[HSE] Al2CuNiCo (P3m1, trigonal), shear strain of +1.5% between the [0001] and [1-100] directions: density of states N(E) averaged over approximately E_F ± 0.2 eV = 0.373 states/eV per atom, strain energy = 0.437 meV atom⁻¹, shear stress σ_s = 0.719 GPa
[vdW-DF3-opt1] W2V (I4/mmm, tetragonal): density of states N(E) averaged over approximately E_F ± 0.2 eV = 0.432 states/eV per atom, mean Fermi velocity ⟨v_F⟩ = 7.284 10⁵ m/s
[r²SCAN] BaAu2PbTe4 (I222), on the lattice of BaAu2GeTe4: density of states N(E) averaged over approximately E_F ± 0.2 eV = 0.132 states/eV per atom
[GGA-PBEsol] Heusler FeCo2Si, +2.25% equibiaxial strain in (001), other strain components zero: density of states N(E) averaged over approximately E_F ± 0.2 eV = 1.109 states/eV per atom, mean Fermi velocity ⟨v_F⟩ = 2.223 10⁵ m/s, spin polarisation near the Fermi level = -66.48 %, highest spin moment of any atom = 2.798 μB, strain energy = 15.90 meV atom⁻¹, ⟨σ_∥⟩ (tension positive) = 10.03 GPa [measured: unstrained FeCo2Si (L2_1 full Heusler, Fm-3m): ordered moment 2.6 μB (for Fe, 300 K, XMCD at L2)]
[GGA-PBEsol] Hf2TiInC (P4/mmm): density of states N(E) averaged over approximately E_F ± 0.2 eV = 0.667 states/eV per atom, G_VRH = 88.67 GPa, Young's modulus (Voigt–Reuss–Hill average) = 223.6 GPa, elastic stiffness constant C11 = 312.2 GPa, elastic stiffness constant C12 = 71.60 GPa, elastic stiffness constant C13 = 87.71 GPa
[r²SCAN] CuO (cupric oxide) (P4_2/mmc, tetragonal): density of states N(E) averaged over approximately E_F ± 0.2 eV = 0.541 states/eV per atom, mean Fermi velocity ⟨v_F⟩ = 3.053 10⁵ m/s, orientationally averaged unscreened plasma frequency = 3.678 eV, bare in-plane plasma frequency ω_p,ab = 3.072 eV, ω_p ∥ c = 4.659 eV, ρ × λ (directional average) = 12.05 10⁻¹⁶ Ω m²
[HSE] AlAg4 (C2/m, monoclinic): density of states N(E) averaged over approximately E_F ± 0.2 eV = 0.249 states/eV per atom
[vdW-DF3-opt1] CrTa4 (R-3m, rhombohedral), with the lattice vectors of V4Cr: density of states N(E) averaged over approximately E_F ± 0.2 eV = 0.779 states/eV per atom
[r²SCAN] ZrHfCa2SbP3 (Pm, monoclinic), (001) in-plane biaxial strain of +1%: density of states N(E) averaged over approximately E_F ± 0.2 eV = 0.133 states/eV per atom, strain energy = 1.990 meV atom⁻¹, ⟨σ_∥⟩ (tension positive) = 1.378 GPa
[HSE] Al2LaPtGa (I4mm): density of states N(E) averaged over approximately E_F ± 0.2 eV = 0.397 states/eV per atom
[LDA] Pt3Mn2 (I4/mmm, tetragonal) (remark: not the ground state; doubtful: it relaxed to a cell whose proportions differ from the given one's by over 8%): density of states N(E) averaged over approximately E_F ± 0.2 eV = 1.397 states/eV per atom, spin polarisation near the Fermi level = 44.80 %, highest spin moment of any atom = 1.732 μB
[r2SCAN+SOC] FeTi2 (Cmcm, orthorhombic): density of states N(E) averaged over approximately E_F ± 0.2 eV = 0.683 states/eV per atom
[LDA] FeTa2 (P-3m1, trigonal), at 2.5 gigapascals: density of states N(E) averaged over approximately E_F ± 0.2 eV = 0.806 states/eV per atom
[vdW-DF3-opt2] TaNb4Mo (Cmmm), +1% uniaxial strain along [100]: density of states N(E) averaged over approximately E_F ± 0.2 eV = 1.218 states/eV per atom
[GGA-PBEsol] AuMoZr2 (P4/mmm, tetragonal): density of states N(E) averaged over approximately E_F ± 0.2 eV = 0.788 states/eV per atom, mean Fermi velocity ⟨v_F⟩ = 3.974 10⁵ m/s, G_VRH = 40.20 GPa, Young's modulus (Voigt–Reuss–Hill average) = 111.0 GPa, elastic stiffness constant C11 = 231.6 GPa, elastic stiffness constant C12 = 131.4 GPa
[OFR2] SnAg4Sb (P4/mmm, tetragonal), (110) in-plane biaxial strain of +1.5%: density of states N(E) averaged over approximately E_F ± 0.2 eV = 0.343 states/eV per atom, ⟨σ_∥⟩ (tension positive) = 1.399 GPa